Co2Pd2PtMn4 (space group C2/m, no. 12) was studied in TM (remark: doubtful: it includes the strain energy of another functional's geometry), where its formation energy equals -0.01 eV per atom. The (0 1 0) face of Ca2Mg3Au2Ga (space group Cm, no. 8) (6.5 Å thin film) was studied in SOGGA (remark: doubtful: it includes the strain energy of another functional's geometry), where its surface energy equals 0.97 J/m². Within PBEsol+D3, a freestanding sheet of ordered InSe0.75S0.25 (remark: doubtful) is found to have an ionization potential of 5.91 eV. Within HSE06 hybrid DFT, the (0001) face of Ag2Cu3 (space group R-3m, no. 166) (10.7 Å thin film) is found to have a density of states within about 0.2 eV of the Fermi level of 0.223 states/eV per atom. The (110) surface of AuGeP2 (space group I-42d) (3.9 Å film) was studied in DFT (PBEsol), where its surface energy equals 0.67 J/m². Within MS2, Ge2Si (space group P21, no. 4) is found to have a theoretical widest gap near the Fermi level of 1.051 eV and a theoretical gap between filled and empty levels of 1.051 eV. Within DFT-LDA, the (11-20) face of K2Pb2AsSb (space group P3m1, no. 156) (4.4 Å thin film) is found to have an electron affinity of 2.12 eV. Within HSE06 hybrid DFT, the (0 0 1) face of Ni4InSn6 (space group I-42m, no. 121) (9.4 Å thin film) is found to have a theoretical band gap of 0.00 eV. Within HSE06 hybrid DFT, palmierite-type Ba3Nb2O8 is found to have a lattice constant a of 6.096 Å and a lattice constant c of 21.20 Å. When it is measured, a = 6.048, c = 21.289 Å (diffraction). Nb9SeS8 (space group R3m, no. 160) (large pair separation) was studied in PET-OMAD-S (machine-learned potential), where its interaction energy of the pair (negative for attraction) equals -0.059 eV. Within HSE06 hybrid DFT, a neutral Ir-on-Y antisite defect in YIrSi (space group Pnma, no. 62) (relative to the pure elements, supercell of 24 atoms) (remark: doubtful: it includes the strain energy of another functional's geometry) is found to have a formation energy of 2.10 eV. The (1 0 0) face of Mg2Rh2Zn (space group P4/mbm, no. 127) (12.9 Å thin film) was studied in r2SCAN meta-GGA, where its work function equals 3.88 eV. Within HSEsol, a (101) thin film of RhSn2 (t ≈ 11 Å, outermost Sn atoms replaced with Pb) is found to have a theoretical band gap of 0.00 eV. Ca2SnTe3 (space group Immm, no. 71) was studied in r2SCAN meta-GGA, where its theoretical band gap equals 1.35 eV. The neutral C vacancy (site 5 of 7) in Hf3TaNb3C7 (space group Cm, no. 8) (relative to the pure elements, supercell of 42 atoms) was studied in N12 (remark: doubtful: it includes the strain energy of another functional's geometry), where its formation energy equals 0.25 eV. Within DFT (PBEsol), AgC2N2H4S (space group P-1, no. 2) is found to have a lattice constant a of 6.004 Å, a lattice constant b of 6.282 Å and a lattice constant c of 7.069 Å. The (1 0 1) face of K2MnCl4Br2 (space group I4/mmm, no. 139) (17.0 Å thin film) was studied in r2SCAN meta-GGA, where its surface energy equals 0.09 J/m². The (1 0 0) face of Zr2Co2Sn (space group Cmmm, no. 65) (7.7 Å thin film) was studied in HSE06 hybrid DFT, where its work function equals 3.89 eV. ZrRh3Ge2 (space group P63/mmc, no. 194) was studied in vdW-DF3-opt1, where its volume equals 15.2 Å³ per atom. The (0 0 1) face of Ra2PdO3 (space group Immm, no. 71) (20.2 Å thin film) was studied in HSE06 hybrid DFT, where its theoretical band gap equals 1.53 eV. A neutral Hf-on-Pt antisite defect (site 2 of 4) in HfPt9Sn2 (space group P4/mmm, no. 123) (relative to the pure elements, supercell of 24 atoms) was studied in SevenNet-0 (machine-learned potential), where its formation energy equals -1.69 eV. Within r2SCAN meta-GGA, Sb substituting for Te in CsAcTe2 (space group R-3m, no. 166) (doped with 25% antimony) (remark: doubtful) is found to have a largest spin moment on one atom of 0.650 μB. A neutral O self-interstitial in YNbO4 (space group P2/c, no. 13) (relative to the pure elements, supercell of 24 atoms) was studied in r²SCAN+rVV10, where its formation energy equals 1.29 eV. Within vdW-DF-C09, a (001) film of LaAlGe2 (about 7 Å thick (on the ordered crystal's own axes)) is found to have a theoretical band gap of 0.00 eV.